Simulation summary

- tetragonal tungsten trisulfide (WS3) in P4/nmm: PBE (remark: without LO-TO splitting) highest zone-center phonon 525 cm⁻¹
- α-Bi2SeO5 in Aem2, uniaxial strain ε = +1.5% along [001]: r2SCAN+D3(BJ) calculated band gap 3.1 eV
- IrHf2NbO8 in Cmm2, +2.4% uniaxial strain along [100]: LDA (remark: doubtful) electron effective mass 0.60 electron masses
- rhombohedral AgSn in R-3m: PET-OMAD-S (machine-learned potential) formation energy 0.0 eV per atom
- monoclinic WMo5 in C2/m, +1% equibiaxial strain in (100): r²SCAN longest distance from W to its first shell of neighbours 2.761 Å, strain normal to the (100) plane -0.862 %
- monoclinic MnCoB2 in P2_1/m: PET-OMat-S (machine-learned potential) lowest optical phonon at the zone centre (negative if imaginary) 192.4 cm⁻¹
- KNa2BN2 in I4/mmm: PET-OMat-S (machine-learned potential) formation energy -0.6 eV per atom
- tetragonal bismuth niobate (BiNbO4) in I-4m2: SevenNet-l3i5 (machine-learned potential) formation energy -2.0 eV per atom
- orthorhombic HfZrC2 in Imma: revPBE calculated band gap 0.0 eV
- tetragonal Cd2SSe in P-4m2: TPSS calculated smallest direct gap 0.909 eV
- LiNbO3-type zinc metagermanate in R3c, biaxially strained by +2% in the (10-10) plane, cell otherwise fixed: GLLB-SC hole mass (harmonic mean over directions) 3.135 m_e
- GeIn2S2Te2, two-dimensional structure: LDA (remark: doubtful) work function 5.0 eV
- WNbS4 in P-6m2, +0.5% biaxial strain in the (0001) plane: GFN1-xTB (tight binding) density of states within about 0.2 eV of the Fermi level 0.751 states/eV per atom, energy relative to the unstrained cell 0.600 meV/atom, mean in-plane stress, positive in tension 0.950 GPa
- HfGeO4 in Cmmm, on the lattice of HfSnO4: GW (G₀W₀@PBE) calculated band gap 1.7 eV
- trigonal GaVC2 in P3m1, uniaxial strain ε = +3% along [0001]: RPBE calculated band gap 0.0 eV
- InBPSb in R3m: PBE transverse speed of sound in a polycrystal 2.929 km/s, elastic Debye temperature 343.1 K
- Li4ZrS3O in Cmc21: PBEsol calculated smallest direct gap 2.596 eV
- Al4PAs2Sb in P3m1: r²SCAN shear modulus (Hill average) 40.99 GPa, Young's modulus (Hill average) 103.4 GPa, elastic constant C11 131.4 GPa, elastic constant C12 48.12 GPa, elastic constant C13 33.65 GPa
- WSTe, two-dimensional structure: HSE06 calculated smallest direct gap 2.033 eV
- monoclinic HfVSe4 in P2_1/c: PBE density of states within about 0.4 eV of the Fermi level 0.451 states/eV per atom, spin polarisation near the Fermi level 70.77 %, largest spin moment on one atom 1.772 μB
- trigonal CuIn2 in P-3m1, under 2 GPa pressure: PBEsol lattice constant a 3.274 Å, lattice constant c 6.282 Å, density 8.346 g/cm³, mean distance to the nearest neighbour 2.673 Å, shortest distance from In to its first shell of neighbours 2.673 Å, longest distance from In to its first shell of neighbours 2.673 Å
- rhombohedral GaAlSb2 in R3m, +1% equibiaxial strain in (0001): PBEsol (remark: without LO-TO splitting) highest zone-center phonon 314 cm⁻¹
- hcp hafnium in P6_3/mmc, -0.75% equibiaxial strain in (10-10): PBE volume 22 Å³ per atom; vs experimental value: unstrained Hf (P63/mmc): volume = 22.38 Å³/atom (diffraction)
- Pr2CuO4 in I4/mmm: PBEsol lattice constant a 3.910 Å, lattice constant c 11.71 Å, density 7.594 g/cm³, mean distance to the nearest neighbour 2.158 Å, shortest distance from O to its first shell of neighbours 1.955 Å, longest distance from O to its first shell of neighbours 2.310 Å; vs experimental value: a = 3.961, c = 12.22 Å (298 K, powder XRD)